Computed values

[DFT (r2SCAN)] hexagonal BaCu (P6_3/mmc): shear modulus G = 7 GPa, Young's modulus of elasticity = 19 GPa
[r2SCAN+U] ScTiRuO6 (P312): shear modulus G = 90 GPa, Young's modulus of elasticity = 233 GPa
[r2SCAN+rVV10] tetragonal Mg2Si3Te4S4 (I-42m): formation energy from the elements = -0.6 eV per atom
[r2SCAN+DMFT at 600 K with a fixed double counting] HfFe4Si2 (Pnnm), double counting: fixed, bands: r2scan, kelvin: 600: minimum of the magnetic-ion character at the VBM and at the CBM (DMFT, 0 if gapless or if the gap is set by a wide band) = 0.00 %
[DFT (r2SCAN)] trigonal ScBeAlC2 (P3m1): formation energy from the elements = -0.5 eV per atom
[DFT (r2SCAN)] hexagonal YFe3Si2 (P6/mmm), (11-21) surface plane: surface energy = 1.9 J m-2
[r2SCAN+DMFT at 600 K with U = 5 eV and a fixed double counting] rhombohedral Nb3V2Mn7 (R3m), u: 5.0, double counting: fixed, bands: r2scan, kelvin: 600: minimum of the magnetic-ion character at the VBM and at the CBM (DMFT, 0 if gapless or if the gap is set by a wide band) = 0.00 %
[r2SCAN+DMFT at 600 K] monoclinic Sr7LaSc2V6O24 (C2/m), double counting: following, bands: r2scan, kelvin: 600: minimum of the magnetic-ion character at the VBM and at the CBM (DMFT, 0 if gapless or if the gap is set by a wide band) = 0.00 %
[r2SCAN+U] LaAgRuO4 (P1): largest atomic magnetic moment = 1.54 μB, μ_0M_s = 0.02 T, spin polarization ratio at the Fermi energy (absolute value) = 20 %
[DFT (r2SCAN)] Na2Hf4V3N9 (C2/m): net magnetization = 0.0 μB per atom
[optB86b-vdW] orthorhombic carbon dioxide (P2_12_12_1): average volume per atom = 11 Å^3/atom; vs experiment: CO2 (Pa-3): volume = 14.82 Å³/atom (150 K, diffraction)
[r2SCAN+rVV10] Mn5AgAs2 (P2/c): mass density = 7.24 g/cm^3, energy above the convex hull of competing phases = 50 meV/atom, atomization energy per atom = 3.56 eV per atom, electronic DOS g(EF) = 0.43 per eV per atom